First-principles data

With r²SCAN+SOC, we obtain for Ir2InGa (P4/mmm) a ΔEf of -0.3 eV atom⁻¹. Calculations on ZrSn2S5Se (P3m1) with MACE-MPA-0+D3(BJ) (machine-learned potential) yield a G_Hill of 24.40 GPa, a Young's modulus (Voigt–Reuss–Hill average) of 58.53 GPa, an elastic constant C11 of 134.8 GPa, an elastic constant C12 of 39.29 GPa, an elastic constant C13 of 7.00 GPa and an elastic constant C33 of 23.29 GPa. Calculations on SiGe (P-6m2) with DFT (LDA) yield a lowest optical phonon frequency at Γ (imaginary shown as negative) of 61.26 1/cm. With DFT-r2SCAN, we obtain for CdLaLuSiO6 (R3) (on the lattice of MgLaLuSiO6) a lowest optical phonon frequency at Γ (imaginary shown as negative) of 125.8 1/cm, a mean electronic dielectric constant ε∞ of 4.256, a directionally averaged long-wavelength refractive index of 2.063 and a birefringence (ne − no) of -0.073. Calculations on HfThF8 (I-4m2) with DFT-PBEsol yield a static dielectric constant κ of 9. Calculations on LaCo2PtAl2 (Cccm) with PET-OMat-S (machine-learned potential) yield a bulk modulus of 126 GPa. Calculations on LaGaSi (I41md) with DFT-r2SCAN yield a ρ of 5.837 g/cc, an avg. NN distance rNN of 2.674 Å, a unit-cell parameter a of 4.330 Å, a cell length c of 14.37 Å and a ⟨d⟩ from the Ga site to its 3 NNs of 2.447 Å. With DFT-r2SCAN, we obtain for Sr2SSe (R-3m) an elastic constant C33 of 81.93 GPa, an elastic constant C44 of 39.73 GPa, a polycrystalline Poisson's ratio ν (Hill average) of 0.227, a longitudinal sound speed in the polycrystalline material of 4.748 km s⁻¹, a speed of sound (shear waves, polycrystal) of 2.823 km s⁻¹ and an elastic Debye temperature θD of 302.0 K. With DFT-HSE06, we obtain for Cu2CdSnSeSTe2 (Cm) a ΔEf of -0.4 eV atom⁻¹. Calculations on La4Ru4Si3Ge (I4mm) with DFT-HSE06 (remark: without LO-TO splitting) yield a highest-frequency Γ mode without LO–TO splitting of 360 1/cm. Calculations on ZrGe2O6 (P-31m) with PET-OMAD-S (machine-learned potential) yield a mean atomic volume of 10 A^3/atom. With Stillinger-Weber (force field), we obtain for HgCd3Te4 (Pmm2) a mean atomic volume of 34 A^3/atom. Calculations on chalcopyrite ZnGeSb2 (I-42d) (+3% biaxial strain in the (001) plane, other dimensions held) with DFT-r2SCAN (remark: without LO-TO splitting) yield a highest-frequency Γ mode without LO–TO splitting of 210 1/cm. With DFT-PBEsol, we obtain for Cs2Fe4Se3S (Amm2) a bulk modulus of 62 GPa. With DFT-HSE06, we obtain for La2AgC (R-3m) a calculated E_gap of 0.0 eV. With DFT-PBEsol, we obtain for Ag2ZnBr4 (I-4) a conduction-band effective mass of 0.25 m_0. With rev-vdW-DF2, we obtain for Zr3Sc3Ru2Pt4 (I4/mmm) (remark: doubtful: it includes the strain energy of another functional's geometry) a ΔEf of -1.0 eV atom⁻¹. Calculations on BaPdO3 (P63mc) with SevenNet-0+D3(BJ) (machine-learned potential) yield a ΔEf of -1.5 eV atom⁻¹. Calculations on BaNi3Ag2 (P6/mmm) with SCAN (remark: doubtful: it includes the strain energy of another functional's geometry) yield a ΔEf of 0.2 eV atom⁻¹. With DFT-HSE06, we obtain for 4H-Ag (P63/mmc) a mean atomic volume of 18 A^3/atom. Measurements on it find a volume of 18.04 Å³/atom (diffraction). With DFT-r2SCAN, we obtain for Zr4Nb4Sn3Ge (Amm2) an average DOS within approximately ±0.4 eV of the Fermi level of 0.559 states/eV per atom and a highest Γ-point phonon frequency of the simulation cell of 256.7 1/cm. With r²SCAN+D3(BJ), we obtain for InGa3TeSe3 (Cm) a unit-cell parameter a of 16.92 Å, a lattice constant b of 3.888 Å, a cell length c of 6.742 Å, a ρ of 5.201 g/cc, an avg. NN distance rNN of 2.508 Å and a cell angle beta (conventional cell) of 97.69 deg. Calculations on Sr3Sc2Ag2O5Se2 (I4/mmm) with DFT (LDA) yield a calculated smallest direct gap of 1.152 eV. In experiments on it, the band gap is 2.4 eV (polycrystal, 295 K, diffuse reflectance). With DFT-PBEsol, we obtain for Zn3SeTe2 (Pmm2) (remark: doubtful) a mean electronic dielectric constant ε∞ of 8.696, an average lattice thermal conductivity at 300 K of 10.03 W/(m·K), an orientation-averaged phonon thermal conductivity at 300 K for isotopically pure material of 10.33 W/(m·K) and a directionally averaged long-wavelength refractive index of 2.949.